DFT results

With HSE, we obtain for K3HTe (Pm-3m, cubic) a calculated band gap of 3.86 eV.
Calculations on Sr3Ca3P2Cl6 (I213) with HSE yield a calculated band gap of 2.64 eV.
With an optimally tuned hybrid with spin-orbit coupling, we obtain for SbTeI (Pnma) a calculated band gap of 1.40 eV. Measurements on SbTeI (phase not stated) find an optical gap of 1.25 eV (along c, light polarised E parallel to c).
With r²SCAN, we obtain for Ba3Ni4P4H2 (P4mm, tetragonal) a calculated band gap of 0.00 eV.
With HSE, we obtain for Cs4RbAu2Cl3 (P2/m) a calculated band gap of 2.74 eV.
With r2SCAN+rVV10, we obtain for Ca3SnGe2Te6 (Pm, monoclinic) a calculated band gap of 0.97 eV.
With r2SCAN+U, we obtain for Li2CoO2F (P-3m1, trigonal) a calculated band gap of 3.10 eV.
Calculations on Th2O3Se (P4/nmm, tetragonal) with HSE yield a calculated band gap of 2.07 eV.
With HSE06+D3, we obtain for CuSH (P-3m1, trigonal) a calculated band gap of 1.59 eV.
With r2SCAN+rVV10, we obtain for Na4ZrTe4 (Pnma, orthorhombic) a calculated band gap of 2.35 eV.
Calculations on K2AgBiCl6 (R3) with HSE yield a calculated band gap of 3.36 eV.
With HSE, we obtain for LiSrP (Pnma, orthorhombic) a calculated band gap of 1.88 eV.
Calculations on Lu3Zr2Bi3 (P63/mcm) with GGA-PBE yield a calculated band gap of 0.00 eV.
With HSE, we obtain for BS (P-3m1, trigonal) a calculated band gap of 3.03 eV. In the lab, BS (rhombohedral layered r-BS, R-3m) shows a band gap of 3.1 eV (powder, 300 K, UV-visible absorption spectroscopy).
Calculations on Li6BeO4 (P4_2/nmc, tetragonal) with HSE yield a calculated band gap of 7.15 eV.
Calculations on Na4Zr3S14 (C2/c, monoclinic) with HSE yield a calculated band gap of 2.41 eV.
With DD-r2SCANH with spin-orbit coupling, we obtain for Ag3PS4 (Cm, monoclinic) a calculated band gap of 2.49 eV. As measured, Ag3PS4 (Pmn21) has an optical gap of 2.43 eV (at room temperature, by diffuse reflectance).
With HSE, we obtain for Rb2Ca2W3O12 (P2_13, cubic) a calculated band gap of 5.96 eV.
With r2SCAN+rVV10, we obtain for NaMgPO4 (Pnma, orthorhombic) a calculated band gap of 5.75 eV.
Calculations on WMo2Se2S4 (P3m1, trigonal) with HSE yield a calculated band gap of 0.97 eV.
Calculations on wurtsalt ZnZrN2 with HSE yield a calculated band gap of 3.21 eV.
With HSE, we obtain for SrYCuSe3 (Cmcm) a calculated band gap of 1.91 eV.
Calculations on ordered Ge0.75Si0.25 (I-42d, tetragonal) with r²SCAN yield a calculated band gap of 0.75 eV.
With r²SCAN, we obtain for LiTiCu4 (F-43m, cubic) a calculated band gap of 0.00 eV.
Calculations on Lu3ScS2Cl4 (P3m1, trigonal) with r2SCAN+rVV10 yield a calculated band gap of 0.00 eV.
Calculations on WO3 (Ima2, orthorhombic) with r²SCAN yield a calculated band gap of 2.11 eV. When WO3 (γ, monoclinic I) is measured, the band gap is 2.6 eV (298 K).
Calculations on Hf2ON2 (Ibca, orthorhombic) with HSE yield a calculated band gap of 3.12 eV.
Calculations on Bi2BrCl5 (C2/m) with r2SCAN+D4 yield a calculated band gap of 2.23 eV.
Calculations on LaGa2 (P6/mmm, hexagonal) with r²SCAN yield a calculated band gap of 0.00 eV. In experiments on it, the band gap is 0 eV (a metal, no gap).
Calculations on ordered Ge0.5Si0.5AsSe (Pnna, orthorhombic) with HSE yield a calculated band gap of 2.34 eV.
Calculations on sulvanite Cu3NbTe4 (P-43m, cubic) with HSE yield a calculated band gap of 1.52 eV.
With GW (G₀W₀@r2SCAN), we obtain for KAlSe2 (I4/mcm, tetragonal) a calculated band gap of 4.79 eV.